{"compound": "SbTiO3", "space_group": "R3m", "method": "MACE-MPA-0 (machine-learned potential)", "incompressibility [GPa]": 95}
{"compound": "NbRh2", "space_group": "I4/mmm", "method": "DFT-r2SCAN", "incompressibility [GPa]": 236}
{"compound": "Heusler Co2FeGe", "space_group": "Fm-3m", "method": "DFT (LDA)", "incompressibility [GPa]": 230}
{"compound": "Mn5Cu", "space_group": "Cmmm", "method": "DFT-r2SCAN", "incompressibility [GPa]": 81}
{"compound": "Sc2Ti2ReAl3", "space_group": "I-4m2", "method": "PET-OMat-S (machine-learned potential)", "incompressibility [GPa]": 113}
{"compound": "Hf2Co2Cu", "space_group": "P4/mbm", "method": "DFT-PBEsol", "incompressibility [GPa]": 166}
{"compound": "Zr4Ti3Al5V4", "space_group": "I4mm", "method": "PET-OMat-S (machine-learned potential)", "incompressibility [GPa]": 110}
{"compound": "Hf3TaBi2As2", "space_group": "P3m1", "system": "constrained to the Hf3ZrBi2As2 lattice", "method": "DFT-PBEsol", "incompressibility [GPa]": 106}
{"compound": "LaMnSiN", "space_group": "P4/nmm", "method": "PET-OMat-S (machine-learned potential)", "incompressibility [GPa]": 135}
{"compound": "PdAu5Ag4", "space_group": "Cmmm", "method": "PET-OMat-S (machine-learned potential)", "incompressibility [GPa]": 116}
{"compound": "Cd7Se3Te4", "space_group": "R3m", "method": "MACE-MPA-0 (machine-learned potential)", "incompressibility [GPa]": 36}
{"compound": "MnPb2", "space_group": "I4/mcm", "method": "MACE-MPA-0 (machine-learned potential)", "remark": "not the ground state", "incompressibility [GPa]": 44}
{"compound": "Hg2Mg2S3Te", "space_group": "Cm", "method": "SevenNet-l3i5 (machine-learned potential)", "incompressibility [GPa]": 44}
{"compound": "Mg2Mn2S3Se", "space_group": "Cm", "method": "SevenNet-0+D3(BJ) (machine-learned potential)", "incompressibility [GPa]": 54}
{"compound": "PtVGeSi", "space_group": "P4mm", "method": "PET-OMat-S (machine-learned potential)", "incompressibility [GPa]": 153}
{"compound": "PbNbO3", "space_group": "Pm-3m", "method": "MACE-MPA-0 (machine-learned potential)", "incompressibility [GPa]": 176}
{"compound": "CeSc2In3", "space_group": "P4/mmm", "method": "DFT-PBEsol", "incompressibility [GPa]": 68}
{"compound": "FeTi2Si2", "space_group": "P4/mbm", "method": "SevenNet-0 (machine-learned potential)", "incompressibility [GPa]": 145}
{"compound": "B3N2As", "space_group": "R32", "method": "r2SCAN+rVV10", "incompressibility [GPa]": 57}
{"compound": "Ta2Mn4GeSi", "space_group": "P4/mmm", "system": "constrained to the V2Mn4GeSi lattice", "method": "DFT-HSE06", "incompressibility [GPa]": 401}
{"compound": "SrFe2O6", "space_group": "P63/mcm", "method": "MACE-MPA-0 (machine-learned potential)", "remark": "not the ground state", "incompressibility [GPa]": 75}
{"compound": "Ga4P3Bi", "space_group": "I-42m", "method": "DFT-PBEsol", "incompressibility [GPa]": 70}
{"compound": "Lu4AuCu2Ga", "space_group": "R-3m", "system": "constrained to the Sc4AuCu2Ga lattice", "method": "DFT-PBEsol", "incompressibility [GPa]": 143}
{"compound": "Ta7Pd", "space_group": "Pm-3", "method": "DFT-PBEsol", "incompressibility [GPa]": 216}
{"compound": "CrMn2AlB4", "space_group": "Pmmm", "method": "DFT-r2SCAN", "incompressibility [GPa]": 270}
{"compound": "H4MnSb3NS6", "space_group": "R3", "method": "PET-OMat-S (machine-learned potential)", "incompressibility [GPa]": 18}
{"compound": "AgCuHgSnSe4", "space_group": "Aem2", "method": "SevenNet-0 (machine-learned potential)", "incompressibility [GPa]": 44}
{"compound": "AlAsO4", "space_group": "C2", "method": "MACE-MPA-0 (machine-learned potential)", "incompressibility [GPa]": 17, "experiment": "AlAsO4 (low-quartz type, P3121): bulk modulus 36 GPa (single crystal, single-crystal X-ray diffraction in diamond-anvil cell)"}
{"compound": "Rh3Ni3Cu2Al8", "space_group": "P4/mmm", "method": "DFT-PBEsol", "incompressibility [GPa]": 175}
{"compound": "SrAu2", "space_group": "P6/mmm", "system": "on the lattice of BaAu2", "method": "PET-OMat-S (machine-learned potential)", "incompressibility [GPa]": 35}
{"compound": "Mg4NiPdGe2", "space_group": "P-6m2", "method": "PET-OMat-S (machine-learned potential)", "incompressibility [GPa]": 75}
{"compound": "Ta5Fe", "space_group": "P4/mmm", "method": "DFT-r2SCAN", "incompressibility [GPa]": 201}